Computed values

Within r2SCAN+D3(BJ), Bi3SbS4Te2 (space group #8) (remark: doubtful) is found to have a static relative permittivity of 65.1.

As measured, Sb2O5 (phase not stated) has a static permittivity of 20 (anodic passive film on the metal). Within r2SCAN, antimony pentoxide (space group #43) (-1% biaxial strain in the (001) plane) is found to have a static relative permittivity of 8.7.

Within PBEsol, Sc2InAlN4 (space group P3m1) is found to have a static relative permittivity of 12.8.

Sr2TaNbO7 (space group #8) was studied in PBEsol, where its static relative permittivity equals 10.6.

In3AuO6 (space group #2) was studied in r2SCAN, where its static relative permittivity equals 13.6.

Experimentally, unstrained CuAlO2 (R-3m) has a static permittivity of 5.5 (single crystal, along c, polarized infrared reflectance). Within PBEsol, 2H-copper aluminum oxide (space group #194) (-1.2% biaxial strain in the (11-20) plane) is found to have a static relative permittivity of 9.5.

Within r2SCAN, Mg4NbPN6 (space group #8) is found to have a static relative permittivity of 9.6.

Within PBEsol, calcium trisulfide (space group #41) (-2.25% biaxial strain in the (001) plane) (remark: doubtful) is found to have a static relative permittivity of 14.1.

Experimentally, AgGaS2 (chalcopyrite, I-42d) has a static permittivity of 8.37. AgGaS2 (space group C2/m) was studied in r2SCAN, where its static relative permittivity equals 12.3.

Within PBEsol, Sr6SSe3Te2 (space group #12) is found to have a static relative permittivity of 12.4.

Within PBEsol, MgLu2GeO6 (space group #148) is found to have a static relative permittivity of 19.1.

ZnMg3S3Se (space group #160) (+1% biaxial strain in the (11-20) plane) was studied in PBEsol, where its static relative permittivity equals 7.7.